DFT results

crystal, space group, system, theory, remark, net magnetization [μB per atom], experiment
L12 FePd3, -, -, revPBE, -, 1.1, "saturation moment per atom = 1 μB (Cu3Au type, approximate value)"
olivine lithium iron phosphate, -, +0.5% [100] uniaxial strain, DFT (PBEsol), not the ground state, 0.6, "unstrained LiFePO4 (orthorhombic olivine, Pnma): saturation moment per atom = 0.6286 μB (single crystal, in a saturating field, 5 K, pulsed-field magnetization)"
MnFe2, P-3m1, -1% biaxial strain in the (0001) plane, DFT (r2SCAN), -, 1.9, -
Cs2F12Mn3Sn, "R-3m, no. 166", -, PBE+U, -, 0.3, -
MnNiP2S6, -, "2D slab, uniaxial ε = -2% along the shortest lattice translation", DFT (PBE), -, 0.7, -
Fe2CoMn, R3m, -1.5% biaxial strain in the (0001) plane, DFT (PBE), doubtful, 0.9, -
FeTaO2Se2, P2/m, "+1.5% uniaxial strain along [001], other dimensions held", DFT (PBEsol), -, 0.0, -
Co2MnPd, "P4mm, no. 99", "+3% [110] uniaxial strain, lateral dimensions fixed", DFT (PBE), -, 1.9, -
FeMnNi2, "Pmmm, no. 47", -, DFT-LDA, -, 0.0, -
CrRuCl6, R3, -, DFT (r2SCAN), -, 0.2, -
VSnO4, Cmmm, at 3 GPa, DFT (PBE), -, 0.2, -
MnNi2Zn, "Pmmm, no. 47", under +4.5% shear between [010] and [100], r2SCAN+rVV10, -, 1.2, -